DFT results

We ran r2SCAN meta-GGA on Ga5P3As2 (space group R3m) and found that its volume is 21.2 Å³ per atom.
We ran DFT (PBEsol) on YAlO3 (space group R32) (uniaxial strain ε = -3% along [0001]) and found that its energy relative to the unstrained cell is 5.443 meV/atom and its uniaxial stress, positive in tension is -4.918 GPa.
We ran PBE+U on CsNiRhF6 (space group Imma) and found that its volume is 16.1 Å³ per atom.
We ran GFN1-xTB (tight binding) on MoRu11 (space group R32) (uniaxial strain ε = +0.5% along [1-100]) and found that its volume is 14.5 Å³ per atom.
We ran DFT-LDA on V3Sb7 (space group Im-3m) and found that its formation energy is -0.04 eV per atom.
We ran DFT-LDA on MoNbO4 (space group Cmmm) and found that its density of states within about 0.2 eV of the Fermi level is 0.582 states/eV per atom.
When Li6O2ClBr (space group P4/mmm) (uniaxial strain ε = +1.2% along [001]) is calculated with DFT (PBE), the energy relative to the unstrained cell is 0.291 meV/atom and the uniaxial stress, positive in tension is 0.808 GPa.
When ordered Sn0.25Ge0.75S (space group Pm) (+1% strain along the [100] axis, no transverse cell relaxation) is calculated with PET-OMAD-S (machine-learned potential), the energy relative to the unstrained cell is 0.466 meV/atom and the uniaxial stress, positive in tension is 0.710 GPa.
We ran MACE-MPA-0 (machine-learned potential) on AuSn3 (space group I4/mmm) and found that its volume is 25.0 Å³ per atom.
When ordered Hf0.5Ti0.5O2 (space group P21/c) (sheared by +6.75% between the [001] and [010] axes) is calculated with DFT (PBEsol), the mean electron effective mass is 1.04 electron masses.
When ZnSnO2 (space group Pm) (+0.75% equibiaxial strain in (001)) is calculated with DFT (PBE), the lattice constant a is 3.624 Å, the lattice constant b is 3.464 Å, the lattice constant c is 5.201 Å, the density is 5.680 g/cm³, the mean distance to the nearest neighbour is 2.039 Å and the shortest distance from O to its first shell of neighbours is 1.990 Å.
We ran PW91 on PbHgS2 (space group P3m1) and found that its mean electron effective mass is 0.18 electron masses.
When Ni2In-type MnNiGe (-3% equibiaxial strain in (0001)) is calculated with SevenNet-l3i5 (machine-learned potential), the energy relative to the unstrained cell is 28.55 meV/atom and the mean in-plane stress, positive in tension is -12.87 GPa.
When CaCO3 (space group R-3c) (5 GPa) is calculated with MACE-MPA-0 (machine-learned potential) (remark: without LO-TO splitting), the highest zone-center phonon frequency is 1427 cm⁻¹. As measured, CaCO3 (calcite, R-3c) has a highest zone-centre phonon of 1440 cm⁻¹ (powder, film, micro-Raman).
When Fe4Ta2O9 (space group P-3c1) is calculated with DFT (PBE), the density of states within about 0.4 eV of the Fermi level is 0.533 states/eV per atom, the spin polarisation near the Fermi level is -99.85 % and the largest spin moment on one atom is 3.600 μB.
When Ba2In2O5 (space group Ima2) (+1.5% uniaxial strain along [001]) is calculated with MACE-MPA-0+D3(BJ) (machine-learned potential), the volume is 17.5 Å³ per atom. In the lab, unstrained Ba2In2O5 (Ima2) shows a volume of 16.97 Å³/atom (diffraction).
When In2Cr2Ga2O9 (space group Pbam) is calculated with PBE+U, the largest spin moment on one atom is 2.930 μB.
When CoAuSn2 (space group P-3m1) is calculated with MACE-MPA-0 (machine-learned potential), the shear modulus (Hill average) is 39.01 GPa, the Young's modulus (Hill average) is 103.3 GPa, the elastic constant C11 is 144.9 GPa, the elastic constant C12 is 75.09 GPa, the elastic constant C13 is 63.76 GPa and the elastic constant C33 is 189.8 GPa.
When rutile MoO2 (space group P42/mnm) (-3% uniaxial strain along [110]) is calculated with DFT-LDA, the density of states within about 0.2 eV of the Fermi level is 0.654 states/eV per atom, the spin polarisation near the Fermi level is 20.20 % and the largest spin moment on one atom is 1.426 μB.
When L12 Pd3Pt (space group Pm-3m) is calculated with PET-OMAD-S (machine-learned potential), the shear modulus (Hill average) is 50.94 GPa, the Young's modulus (Hill average) is 141.9 GPa, the elastic constant C11 is 256.6 GPa, the elastic constant C12 is 202.4 GPa, the elastic constant C44 is 77.67 GPa and the Poisson's ratio (Hill average) is 0.393.
We ran DFT-LDA on Nb3AsP2 (space group Fdd2) and found that its formation energy is -1.00 eV per atom.
When CoNiCuAl3 (space group P3m1) is calculated with EAM (force field) (remark: without LO-TO splitting), the highest zone-center phonon frequency is 296 cm⁻¹.
When MoSiC2 (space group R3m) is calculated with r2SCAN meta-GGA (remark: doubtful: it includes the strain energy of another functional's geometry), the formation energy is 0.23 eV per atom.
When KNaBr3 (space group R-3c) is calculated with revPBE+D3(BJ) (remark: doubtful: it includes the strain energy of another functional's geometry), the formation energy is -1.42 eV per atom.
When PdNi3Sn4 (space group Pm) (+2% equibiaxial strain in (100)) is calculated with DFT (PBEsol), the calculated band gap is 0.00 eV.
We ran r²SCAN+rVV10 on SnGeO3 (space group C2/m) (-0.75% equibiaxial strain in (001)) and found that its calculated smallest direct gap is 1.098 eV.
We ran PBE+D3(BJ) on ordered Sn0.5Ge0.5 (space group P63mc) (remark: doubtful) and found that its density of states within about 0.2 eV of the Fermi level is 0.028 states/eV per atom.
We ran DFT (PBEsol) on Pb2BiNbO6 (space group P4/mmm) and found that its volume is 15.0 Å³ per atom.
We ran AM05 on ordered Ge2.5Si0.5C (space group R3m) (+1% equibiaxial strain in (0001)) and found that its volume is 17.3 Å³ per atom.
We ran DFT (PBEsol) on MnFePtNi (space group Pmmm) (+2% biaxial strain in the (100) plane) (remark: not the ground state) and found that its longest distance from Fe to its first shell of neighbours is 2.633 Å and its strain normal to the (100) plane is -2.244 %.
We ran DFT (PBE) on rock-salt TiN (remark: without LO-TO splitting) and found that its highest zone-center phonon frequency is 506 cm⁻¹.
When a two-dimensional (2D) nanosheet of VReS4 (same cell size and shape as WReS4) is calculated with DFT (PBE), the electron affinity is 4.71 eV.